Simulation summary

At the rev-vdW-DF2 level, VMoO5 (P4/n) shows a spin contribution to the V magnetic moment of 0.48 Bohr magnetons. In experiments on VMoO5 (P4/n), the ordered moment is 0.41 μB (for V, 2 K, neutron powder diffraction).
According to QSGW, MgS (F-43m) (on the r2SCAN structure) has a theoretical minimum direct energy gap of 6.26 eV.
At the r2SCAN+D4, with HSE06's ε∞ level, trigonal Ba₃NiTa₂O₉ (P3̄m1, No. 164) shows a static dielectric constant of 25. When it is measured, the static permittivity is 23 (ceramic, at 7 GHz).
According to PBE0, EuCd2P2 (P-3m1) has a spin contribution to the Eu magnetic moment of 6.91 Bohr magnetons.
At the vdW-DF2 level, C14 ScMn₂ (P6₃/mmc, No. 194) shows a spin contribution to the Mn magnetic moment of 1.74 Bohr magnetons.
At the revPBE+D3 level, olivine-type LiNiPO₄ (remark: D3 may have made this false) shows a highest zone-center phonon frequency with LO-TO splitting of 1126 cm^-1.
According to rVV10, filled skutterudite CeFe4P12 (Im-3) has a B_0 of 144 GPa. When it is measured, the bulk modulus is 162 GPa (filled skutterudite, high-pressure X-ray diffraction).
At the HSE level, yellow-phase CsSnI₃ shows a mean atomic volume of 46 A^3/atom. Measurements on CsSnI3 (Pnma) find a volume of 43.59 Å³/atom (300 K, diffraction).
At the vdW-DF3-opt2 level, chalcopyrite ZnSnP₂ (I4̄2d, No. 122) shows a c33 of 104 GPa, a c44 of 51.5 GPa and a c66 of 51.4 GPa.
At the HSE06 with spin-orbit coupling level, YPtSb (F-43m) (on the r2SCAN structure) shows a theoretical E_g of 0.6 eV. Experimentally, YPtSb (F-43m) has a band gap of 0.16 eV (high-temperature resistivity).
According to vdW-DF2, KF (Fm-3m) has a longitudinal sound speed of 4.90 km/s, a speed of sound (shear) of 2.76 km/s and a Debye temperature (Θ_D) of 332 K. In the lab, it shows a longitudinal speed of sound of 4.651 km/s (rock salt, 298 K, Hill average of single-crystal constants, ultrasonic pulse), a transverse speed of sound of 2.571 km/s (rock salt, 295 K, Hill average of single-crystal constants, ultrasonic pulse) and a Debye temperature of 336 K (measured at about half the Debye temperature).
According to HSE06+D3, eskolaite (Cr₂O₃) has a theoretical E_g of 4.6 eV. In the lab, it shows a band gap of 3.4 eV.